Computed values

Sr2InNbO6 (space group P21/c)
functional: HSE06
computed lowest direct bandgap: 5.44 eV
computed SOC-corrected band gap: 5.27 eV

As2TeS2 (space group C2/m)
functional: HSE06
computed lowest direct bandgap: 1.55 eV

lanthanum yttrium oxide La3YO6 (space group Ia-3)
functional: HSE06
computed lowest direct bandgap: 4.80 eV
crystal density: 5.75 g/cm3
ΔE vs. competing phases: 21 meV atom⁻¹

strontium niobium oxide SrNb6O16 (space group Cm)
functional: r2SCANh
computed lowest direct bandgap: 4.18 eV
computed SOC-corrected band gap: 3.49 eV
crystal density: 5.03 g/cm3
ΔE vs. competing phases: 13 meV atom⁻¹

CuAuTeSe3 (space group P21/m)
functional: HSE06
computed lowest direct bandgap: 1.06 eV
computed SOC-corrected band gap: 0.53 eV
crystal density: 6.98 g/cm3
ΔE vs. competing phases: 27 meV atom⁻¹

scandium vanadium oxide Sc2V3O8 (space group C2)
functional: HSE06
computed lowest direct bandgap: 1.70 eV

monoclinic double perovskite Sr2ScNbO6
functional: r2SCAN+rVV10
computed lowest direct bandgap: 3.57 eV

ordered Sb2Se1.5S1.5 (space group P21/m)
functional: HSE06
computed lowest direct bandgap: 1.64 eV
measured: Sb2Se1.5S1.5 (alloy, Pnma): band gap = 1.33 eV (nanostructure, optical absorption)

ZnGaPS (space group R3m)
functional: r2SCANh
computed lowest direct bandgap: 2.94 eV
computed SOC-corrected band gap: 2.80 eV
crystal density: 4.12 g/cm3
ΔE vs. competing phases: 27 meV atom⁻¹

gallium titanium tantalum oxide GaTiTaO6 (space group P42nm)
functional: r2SCANh
computed lowest direct bandgap: 3.26 eV
computed SOC-corrected band gap: 3.26 eV
crystal density: 6.87 g/cm3
ΔE vs. competing phases: 24 meV atom⁻¹

hafnium tin oxide HfSnO4 (space group P2/c)
functional: HSE06
computed lowest direct bandgap: 5.25 eV
computed SOC-corrected band gap: 5.21 eV

MgMnSiO4 (space group Pnma)
functional: r2SCAN+U
computed lowest direct bandgap: 3.65 eV

Sr2La2MgZr3O12 (space group P1)
functional: HSE06
computed lowest direct bandgap: 5.31 eV

MgCdTe2 (space group P-4m2)
functional: HSE06
computed lowest direct bandgap: 2.29 eV
computed SOC-corrected band gap: 2.00 eV
crystal density: 4.70 g/cm3
ΔE vs. competing phases: 3 meV atom⁻¹

alpha-BiB3O6 (space group C2)
functional: HSEsol
computed lowest direct bandgap: 5.84 eV
crystal density: 4.96 g/cm3
ΔE vs. competing phases: 36 meV atom⁻¹
measured: density = 5.033 g/cm³ (α, single crystal)

yttrium aluminum nitride YAl3N4 (space group Cm)
functional: r²SCAN
computed lowest direct bandgap: 3.61 eV